When the Fe-Rh-Zn compound FeRh₂Zn [Fm-3m] is calculated with r2SCAN, the magnetic moment is 1.10 μB per atom.
We ran r2SCAN on TaRh₂SbO₈ [Imm2] and found that its volume is 11.1 Å³ per atom.
When I-copper tungsten sulfide [I-42m] is calculated with r2SCAN, the electronic permittivity by r2SCAN is 6.31.
When Li₉MoTc₇O₃₂ (lithium molybdenum technetium oxide) [Cm] is calculated with r2SCAN, the density is 3.50 g/cm³, the energy above competing phases is 34 meV/atom and the cohesive energy is 4.99 eV/atom.
We ran HSEsol on Li₂AuP (lithium gold phosphide) [P6₃/mmc] and found that its density is 6.75 g/cm³.
We ran r2SCAN+rVV10 on Cs₂BaBr₄ (cesium barium bromide) [Pbam] and found that its volume is 44.5 Å³ per atom.
We ran r2SCAN on ScGa3 [Pmmn] and found that its density is 6.09 g/cm³, its energy above competing phases is 100 meV/atom, its cohesive energy is 3.55 eV/atom and its states at Fermi level is 0.38 per eV per atom.
We ran r2SCAN+rVV10 on Zn₂Mn₃CrO₈ (zinc manganese chromium oxide) [C2/m] and found that its largest atomic moment is 3.25 μB, its magnetisation is 0.56 T, its size of the spin polarisation at Fermi level is 99 % and its lead of parallel spins over the best other order is -38 meV per magnetic atom.
We ran PBE on SrBrCl [Pnma] and found that its magnetic moment is 0.00 μB per atom.
When MnSiF6 [P312] is calculated with r2SCANh, the volume is 11.2 Å³ per atom.
We ran r2SCAN+U on Suzuki-type CoLi₆Cl₈ and found that its formation energy is -1.86 eV per atom.
When Tl₂Ag₂SnS₄ (thallium silver tin sulfide) [Ibam] is calculated with r2SCAN, the formation energy is -0.39 eV per atom.
When Na2W3O10 [I4/mmm] is calculated with r2SCAN, the magnetic moment is 0.00 μB per atom.
When SbAsO₃ [P2₁/c] is calculated with r2SCAN+D3, the magnetic moment is 0.00 μB per atom.
In experiments on Na3PS4 (P-421c), the volume is 21.44 Å³/atom (300 K, diffraction). When c-sodium thiophosphate is calculated with r2SCAN, the volume is 21.2 Å³ per atom.
We ran r2SCAN+rVV10 on As₂O₂Cl₆ [C2/m] and found that its magnetic moment is 0.00 μB per atom.
When Ba₃Ge₂O₄Te₃ [R3m] is calculated with r2SCAN+rVV10, the volume is 25.9 Å³ per atom.
In the lab, BiSrS2F (P4/nmm) shows a volume of 22.98 Å³/atom (300 K, diffraction). We ran r2SCAN+rVV10 on BiSrS₂F [P4/nmm] and found that its volume is 22.6 Å³ per atom.
We ran r2SCAN on Sr2BC2N(CN2) [R3m] and found that its magnetic moment is 0.00 μB per atom.
We ran r2SCAN on InK₂BrF₄ [P4/mmm] and found that its calculated band gap is 2.10 eV.
When RbBaPdS₇ (rubidium barium palladium sulfide) [C2/m] is calculated with r2SCAN+rVV10, the formation energy is -0.84 eV per atom.
When LiBO2 (P21/c) is measured, the density is 2.18 g/cm³. We ran PBE on α-lithium metaborate and found that its density is 2.09 g/cm³, its energy above competing phases is -10 meV/atom and its cohesive energy is 5.91 eV/atom.
We ran PBE on UAgP (uranium silver phosphide) [P6₃/mmc] and found that its calculated band gap is 0.00 eV.
In experiments on AgSbS2 (phase not stated), the band gap is 1.72 eV. We ran HSE06 on silver antimony sulfide [Fd-3m] and found that its calculated band gap is 0.92 eV.